[PBEsol] ilmenite-type MgSiO3, (0001) facet, 9.1 Å film: E_vac − E_CBM = 1.0 eV
[PBEsol] MgHg2 (I4/mmm), (110) surface, 13.8 Å film (remark: doubtful: it includes the strain energy of another functional's geometry): surface energy σ = 0.5 J/m2
[PBE] ScGaAl2O6 (R3, no. 146), neutral Sc vacancy (V_Sc), 40-atom cell: cell spin magnetic moment = 3 Bohr magnetons, highest spin moment of any atom = 0.428 Bohr magnetons
[LDA] Pt2CuAl2 (P3m1): density of states within about 0.4 eV of the Fermi energy = 0.416 states/eV per atom
[r2SCAN] zircon-type ErVO4 (remark: doubtful: it includes the strain energy of another functional's geometry): formation enthalpy = -3.1 eV atom⁻¹
[PBE] GeSi2N4 (P21/m, no. 11), vanadium at the Ge position, 1 in 4: highest spin moment of any atom = 1.044 Bohr magnetons
[HSE06@PBE] beta-GaAlO3, (100) facet, 17.7 Å film: E_vac − E_CBM = 3.4 eV
[PBE] GeTe, slab model of the (11-20) surface, about 13 Å thick, with Sn for the outermost Ge: E_vac − E_CBM = 3.9 eV
[PBE0@PBE] K2TaNbO6 (Fm-3m), neutral O interstitial, 30-atom cell: theoretical largest energy gap near the Fermi level = 3.822 eV, theoretical energy separation between the highest filled and lowest empty states = 3.822 eV, cell spin magnetic moment = 2 Bohr magnetons, highest spin moment of any atom = 0.851 Bohr magnetons; vs measured: undoped KTa0.5Nb0.5O3 (alloy): band gap = 3.6 eV
[optB86b-vdW] ZrSeTe (P3m1), sheet, 2 layers: theoretical VBM–CBM gap = 0.0 eV
[PBE+D3(BJ)] MgSn5O6 (Pmm2, no. 25): mean atomic volume = 17 Å³ per atom
[PBE] zinc-blende ZnS (F-43m): mean atomic volume = 20 Å³ per atom; vs measured: volume = 19.09 Å³/atom (diffraction)